Simulation summary

Within r²SCAN, CoMn [Pm-3m] is found to have a density of 8.249 g/cm3, a mean nearest-neighbour distance of 2.460 Å, a lattice constant a of 2.841 Å and a mean bond length between the Co site and its 8 nearest neighbours of 2.460 Å. Within MACE-MPA-0 (machine-learned potential), Ag2ZnGa [I-4m2] is found to have a C44 of 14.60 GPa, a Poisson's ratio from the Hill-averaged bulk and shear moduli of 0.409, a polycrystalline longitudinal sound velocity of 3.163 km s⁻¹, a transverse acoustic velocity v_T in polycrystalline form of 1.241 km s⁻¹ and a θ_D from elastic constants of 163.3 K. Within r²SCAN, monoclinic BaIn₂TeSe₃ [#5] (-2% biaxial strain parallel to (100)) is found to have a longest Ba–neighbour distance in the first coordination sphere of 3.576 Å and a perpendicular strain ε_⊥ along the (100) normal of 1.256 %. Within r²SCAN, tetragonal Na₂MgSiSe₄ [#121] (remark: doubtful) is found to have an effective mass of electrons of 0.48 mₑ. Within r²SCAN, monoclinic Sr₂LaHfO₆ [#12] is found to have a density of 6.223 g/cm3, a mean nearest-neighbour distance of 2.194 Å, a lattice constant a of 10.37 Å, a b lattice parameter of 6.028 Å, a unit-cell edge length c of 6.046 Å and an angle β between the conventional lattice vectors a and c of 123.8 °. Within GGA-PBEsol, rhombohedral ordered Ca₂AsBr₀.₅I₀.₅ [#166] (+1.5% [112̄0]/[11̄00] shear strain) is found to have a lowest zone-center optical phonon frequency (negative if imaginary) of 43.14 cm⁻¹, a mean high-frequency relative permittivity of 6.411 and a directionally averaged long-wavelength refractive index of 2.532. Within r2SCAN+D3(BJ), monoclinic BiSb₃STe₅ [#6] (ε_[001] = +1.2%, uniaxial) is found to have a lattice constant a of 7.336 Å, a b lattice parameter of 4.226 Å, a unit-cell edge length c of 10.68 Å, a density of 6.399 g/cm3, a mean nearest-neighbour distance of 2.920 Å and a shortest Bi nearest-neighbour distance of 2.946 Å. orthorhombic CrRh [#51] was studied in HSE, where its density of states N(E) averaged over approximately E_F ± 0.2 eV equals 0.832 states/eV per atom and its mean magnitude of the group velocity on the Fermi surface equals 4.348 10⁵ m/s. Within optPBE-vdW, CaZrTeO6 [P312] (remark: doubtful) is found to have a directionally averaged hole effective mass (harmonic mean) of 5.594 mₑ. Within r²SCAN, Cs2SnCd2Te4 [C2/m] (on the lattice of Rb2SnCd2Te4) is found to have a lowest zone-center optical phonon frequency (negative if imaginary) of 34.59 cm⁻¹, a mean high-frequency relative permittivity of 7.342 and a directionally averaged long-wavelength refractive index of 2.710. hexagonal Ni₂SnSb [#187] was studied in GGA-PBEsol, where its atomic volume equals 16.7 Å3/atom. Al5P2As2Sb [R3m] was studied in PBE0, where its calculated band gap equals 1.57 eV. Within r²SCAN, tetragonal LaNb₂Ru₃ [#123] (+2.4% biaxial strain parallel to (100)) is found to have an atomic volume of 18.6 Å3/atom. Within mBEEF, tetragonal ZrNbRu [#107] is found to have a heat of formation of -0.37 eV atom⁻¹. Nb2Ru4Mo3 [P-3m1] was studied in HSE (remark: doubtful: it includes the strain energy of another functional's geometry), where its heat of formation equals -0.02 eV atom⁻¹. tetragonal ordered Mg₀.₅Cd₀.₂₅Zn₀.₂₅O [#115] (+2% biaxial strain parallel to (001)) was studied in MACE-MPA-0 (machine-learned potential), where its atomic volume equals 13.4 Å3/atom. Within r²SCAN, orthorhombic ZrSnO₄ [#19] is found to have a highest zone-center phonon frequency of the computed cell of 762.5 cm⁻¹ and a ΔH_mix relative to ZrO₂ (Pbca) and SnO₂ (Pbca) of 15.35 meV per atom. orthorhombic ZnGeN2 [Pna21] (+1% uniaxial strain along [100]) was studied in BLYP, where its calculated band gap equals 2.04 eV. Experiment gives unstrained ZnGeN2 (Pna21) a band gap of 3.4 eV (direct). Within MACE-MPA-0 (machine-learned potential), L21 TiCo₂Si is found to have an atomic volume of 11.6 Å3/atom. Within rev-vdW-DF2, 3R-tungsten disulfide (+4.5% biaxial strain parallel to (0001)) (remark: without LO-TO splitting) is found to have a maximum zone-center phonon frequency (no LO-TO splitting) of 406 cm⁻¹. As measured, unstrained WS2 (P63/mmc) has a highest zone-centre phonon of 438.3 cm⁻¹ (powder, 300 K, infrared reflectance). Within GGA-PBEsol, monoclinic Au₈MnCu₃ [#12] is found to have a net magnetization of 0.35 Bohr magnetons per atom. Within r2SCAN+D3(BJ), trigonal Ti₃S₂Se₄ [#156] is found to have an atomic volume of 20.9 Å3/atom. Within r²SCAN, orthorhombic VAuAl [#63] is found to have a net magnetization of 0.86 Bohr magnetons per atom. K3Ag3Sb2 [R-3m] was studied in HSE, where its calculated lowest direct band-gap energy E_dir equals 1.783 eV. Within r2SCAN+D3(BJ), monoclinic ordered CuBS₀.₅Se₁.₅ [#5] is found to have a mean high-frequency relative permittivity of 8.607 and a directionally averaged long-wavelength refractive index of 2.934. Within r²SCAN, monoclinic ordered Sc₀.₅Al₀.₂₅Ga₀.₂₅N [#12] (+1.2% biaxial strain parallel to (001)) is found to have a lattice constant a of 10.14 Å, a b lattice parameter of 3.112 Å, a unit-cell edge length c of 5.289 Å, a density of 4.921 g/cm3, a mean nearest-neighbour distance of 2.107 Å and a shortest N nearest-neighbour distance of 2.060 Å. Within r²SCAN, YAl2 [P6/mmm] (remark: doubtful) is found to have a density of states N(E) averaged over approximately E_F ± 0.2 eV of 0.365 states/eV per atom. Within SOGGA11, SrAu2Sn [R-3m] is found to have a heat of formation of -0.56 eV atom⁻¹. Within PET-OMat-S (machine-learned potential), orthorhombic Ca₂VO₃ [#71] (ε_[010] = +1.6%, uniaxial) is found to have an atomic volume of 13.0 Å3/atom. In3P2 [R-3m] was studied in r²SCAN, where its density equals 6.020 g/cm3, its mean nearest-neighbour distance equals 2.712 Å, its lattice constant a equals 3.923 Å, its unit-cell edge length c equals 25.24 Å and its mean bond length between the P site and its 6 nearest neighbours equals 2.737 Å. Within SevenNet-l3i5 (machine-learned potential), Mo3Au2 [I4/mmm] (remark: without LO-TO splitting) is found to have a maximum zone-center phonon frequency (no LO-TO splitting) of 255 cm⁻¹. cubic MnAu₂Ga [#225] was studied in HSE, where its heat of formation equals -0.28 eV atom⁻¹.